DFT results

Formula; Space group; System; Theory; Remark; Result; experiment
LaZn2; Imma; -; DFT-r2SCAN; -; heat of formation -0.40 eV per atom; formation enthalpy -101.1 kJ/mol (powder, 298 K, solution calorimetry in liquid tin)
BeZnGe2As4; I-42m; -; r²SCAN+rVV10; -; heat of formation -0.21 eV per atom; -
W3TeO12; P1; -; r²SCAN+U; -; net spin moment 0.00 μB/atom; -
Sr2Cu2ZrSe5; C2/m; -; DFT-r2SCAN; -; "D_calc 5.58 g/cc; formation energy ΔEcp relative to the most competing phases 7 meV atom⁻¹; cohesive energy 4.45 eV per atom"; -
NbI2Br2; Immm; temperature: 900, carriers: holes, doping: 19; AMSET, without screening, in r²SCAN with spin-orbit coupling; -; "μp at 900 K from AMSET 0.0 cm2/V·s; Seebeck coefficient calculated with AMSET at 900 K and a hole concentration of 10¹⁹ cm⁻³ 671 μV/K; p-type PF_max (AMSET, 900 K) 4.1 μW/(cm K²)"; -
Zr5S7; P-1; -; DFT-r2SCAN; -; "G 57 GPa; Young modulus 140 GPa"; -
P4O6 (phosphorus(III) oxide); P2_1/m; -; r²SCAN+rVV10; -; heat of formation -1.63 eV per atom; formation enthalpy -1.6998 eV/atom (derived using P4O10 formation enthalpy of -2983.1 kJ/mol)
Ho2Ir2Si; Immm; -; DFT-r2SCAN; -; "lowest Drude plasma frequency in any crystal direction 2.88 eV; ħω_p (largest principal component) 6.34 eV; plasma frequency for light polarized along a 6.34 eV; plasma frequency ωp along b 2.88 eV; ωp,c 3.22 eV; vF (rms) 4.62 10⁵ m/s"; -
Rb4ZrTe4; P4_2/nmc; (100) facet; DFT-r2SCAN; -; surface energy γ 0.18 J/m^2; -
ScTi3N4; R-3m; -; DFT-PBEsol; -; "D_calc 5.25 g/cc; formation energy ΔEcp relative to the most competing phases 3 meV atom⁻¹; DOS(EF) 0.33 per eV per atom"; -
MnTi2S6; P-3m1; -; DFT-HSE06; the magnetic order is undecided; "largest site-resolved magnetic moment 3.34 Bohr magnetons; saturation magnetization 0.00 T"; -
Zr5Te4; I4/m; -; DFT-r2SCAN; -; volume 25.4 Å³/atom; volume 24.74 Å³/atom (293 K, diffraction)